{"compound": "LaFeO₃", "space_group": "P3m1", "method": "GGA-PBEsol", "mean atomic volume [Å^3/atom]": 13.2, "expt.": "LaFeO3 (Pnma): volume = 12.14 Å³/atom (275 K, diffraction)"}
{"compound": "ordered Sc₀.₅Al₀.₅N", "space_group": "P4/mmm", "system": "+1% uniaxial strain along [100]", "method": "PET-OMat-S (machine-learned potential)", "mean atomic volume [Å^3/atom]": 10.3}
{"compound": "ordered SnS₀.₇₅Se₀.₂₅", "space_group": "Imm2", "system": "-3% uniaxial strain along [100]", "method": "DFT-LDA", "mean atomic volume [Å^3/atom]": 23.0}
{"compound": "SnGe", "space_group": "I-4m2", "system": "+1% biaxial strain in the (110) plane", "method": "DFT-LDA", "mean atomic volume [Å^3/atom]": 22.3}
{"compound": "tellurobismuthite (Bi₂Te₃)", "method": "PET-OMat-S (machine-learned potential)", "mean atomic volume [Å^3/atom]": 35.8, "expt.": "volume = 33.95 Å³/atom (diffraction)"}
{"compound": "LiNbS₃", "space_group": "R3c", "system": "-3% biaxial strain in the (0001) plane", "method": "r2SCAN meta-GGA", "mean atomic volume [Å^3/atom]": 18.8}
{"compound": "1T-TiSSe", "method": "optB88-vdW", "mean atomic volume [Å^3/atom]": 20.9}
{"compound": "MgZn₅O₆", "space_group": "R3", "system": "at 4 GPa", "method": "GGA-PBE", "mean atomic volume [Å^3/atom]": 11.9}
{"compound": "Ge3Si3N8", "space_group": "C2", "system": "-1% biaxial strain in the (100) plane", "method": "MACE-MPA-0+D3(BJ) (machine-learned potential)", "mean atomic volume [Å^3/atom]": 10.4}
{"compound": "corundum-type Ti₂O₃", "space_group": "R3̄c", "system": "+1% uniaxial strain along [0001]", "method": "MACE-MPA-0 (machine-learned potential)", "mean atomic volume [Å^3/atom]": 10.6, "expt.": "unstrained Ti2O3 (R-3c): volume = 10.44 Å³/atom (diffraction)"}
{"compound": "TiTaNbRu₃", "space_group": "Pmm2", "system": "-2.25% biaxial strain in the (001) plane", "method": "PET-OMAD-S (machine-learned potential)", "mean atomic volume [Å^3/atom]": 14.8}
{"compound": "Ba2TiSnO6", "space_group": "Fm-3m", "method": "PET-OMAD-S (machine-learned potential)", "mean atomic volume [Å^3/atom]": 13.3}